Simulation summary

* TiVAl2 in P4/mmm: WC (remark: doubtful: it includes the strain energy of another functional's geometry) energy of formation -0.30 eV per atom
* tetragonal CeZn2Al2 in I4/mmm, (100) facet, 6.2 Å thick film: DFT-r2SCAN (remark: doubtful: the cell isn't fully relaxed) net moment 0.35 μB per atom
* tetragonal CaAl2Se4 in I422, (100) facet, 3.7 Å thick film: SCAN electron affinity 2.89 eV
* monoclinic Fe3Co6Ni2Pd4 in Cm: DFT-PBEsol energy of formation 0.09 eV per atom
* Ba2La2CoTe2O12 in R-3: LDA+U net moment 0.16 μB per atom [observed: saturation moment per atom = 0.1105 μB (powder, in a saturating field, 1.3 K, pulsed-field magnetisation)]
* tetragonal InAl4PSb4 in I-4: DD-RSH-CAM theoretical widest gap near the Fermi level 1.789 eV, theoretical gap between filled and empty levels 1.789 eV
* tetragonal Nb4WGe3 in I4/mcm, (100) facet, 10.0 Å thick film: DFT-PBEsol density of states within about 0.2 eV of the Fermi level 0.740 states/eV per atom
* tetragonal CaBi2F8 in I4/mmm: DFT-PBEsol energy of formation -2.80 eV per atom
* tetragonal CuAl3As2Se2 in P-4m2, P_As defect, 1 out of 8: DFT-HSE06 (remark: doubtful: it includes the strain energy of another functional's geometry) substitution energy -0.17 eV
* TlSe-type InGaSe2, (100) facet, 4.0 Å thick film: r2SCAN+D3(BJ)-ATM surface energy 0.39 J/m²
* tetragonal LaCu2GaGe in P4/nmm, (100) facet, 4.2 Å thick film: DFT-r2SCAN density of states within about 0.2 eV of the Fermi level 0.876 states/eV per atom
* Ga5Al3As2Sb6 in Pm, C substituting for As (next to 2 Al and 2 Ga), 1 in 4: DFT-r2SCAN lattice constant a 7.303 Å, lattice constant b 4.163 Å, lattice constant c 13.90 Å, mean distance from the doped site to its 4 nearest neighbours 2.065 Å, change in volume per atom -3.847 %
* tetragonal Cs2TeCl4I2 in I4/mmm, (101) facet, 12.5 Å thick film: DFT-HSE06 theoretical band gap 2.76 eV
* tetragonal Hf4NbC4 in I4/m, neutral V_C defect, simulation box of 36 atoms: DFT-r2SCAN mean outward shift of the defect site's first shell of neighbours 0.077 Å, largest shift of a host atom 0.097 Å
* Rb4Al2InGa3 in Cm: DFT-HSE06 energy of formation -0.09 eV per atom
* LiNbO3-type LiUO3, Hg_Li defect, 1 out of 8: vdW-DF2 (remark: doubtful: it includes the strain energy of another functional's geometry) substitution energy 5.74 eV
* tetragonal Ba2SiGeN4 in I-4: DFT-PBEsol median energy of the optical transitions 6.473 eV, energy of mixing from BaSiN2 and BaGeN2 in the I-42d structure 10.14 meV/atom
* tetragonal Ca3Ag2 in P4/mbm: OFR2 (remark: doubtful: it includes the strain energy of another functional's geometry) energy of formation -0.24 eV per atom
* orthorhombic SnGe5Si8 in Imm2, As_Ge defect (site 3 of 5), 1 out of 10: TM (remark: doubtful: it includes the strain energy of another functional's geometry) substitution energy 0.53 eV
* Sc4PtPd2Zn in C2/m: DFT-PBEsol volume 17.5 Å³ per atom
* orthorhombic NiZnGeO4 in Cmcm: DFT-r2SCAN (remark: not the ground state) lattice constant a 5.589 Å, lattice constant b 8.759 Å, lattice constant c 6.145 Å
* YSc2InN4 in Imma, (110) surface, 11.5 Å film: mBEEF ionization potential 3.98 eV
* monoclinic Y6PSb5 in C2/m: TM (remark: doubtful: it includes the strain energy of another functional's geometry) energy of formation -1.27 eV per atom
* triclinic Sn2Ge6SeTe7 in P1: DFT-r2SCAN theoretical widest gap near the Fermi level 0.456 eV, theoretical gap between filled and empty levels 0.456 eV
* A15 Mo3Ir, Hf_Mo defect, 1 out of 24: DFT-PBEsol substitution energy -0.59 eV
* trigonal MoP in P3m1, F_P defect, 1 out of 18: r2SCAN+D3(BJ)-ATM density of states within about 0.4 eV of the Fermi level 0.442 states/eV per atom
* monoclinic Sr6GeN2 in C2/m: DFT-r2SCAN energy of formation -0.58 eV per atom
* Ti8CN4 in R-3m, neutral N vacancy (site 1 of 2), 26-atom cell, from the pure elements: DFT-r2SCAN defect formation energy 4.20 eV
* monoclinic Rh3Sn4 in C2/m, (100) facet, 6.3 Å thick film: DFT-HSE06 (remark: doubtful) work function 4.23 eV
* orthorhombic HfCrP in Pnma, (001) facet, 3.7 Å thick film: PET-OMat-S (machine-learned potential) surface energy 2.11 J/m²
* trigonal PdNiCuIn2 in P3m1, (11-20) facet, 4.3 Å thick film: DFT-r2SCAN work function 4.42 eV
* orthorhombic NiPd3Au2Zn2 in Fmmm: SevenNet-l3i5 (machine-learned potential) (remark: doubtful: the cell and its end members may not have kept one structure) energy of mixing from Ni2AuZn and Pd2AuZn in the P4/mmm structure 9.435 meV/atom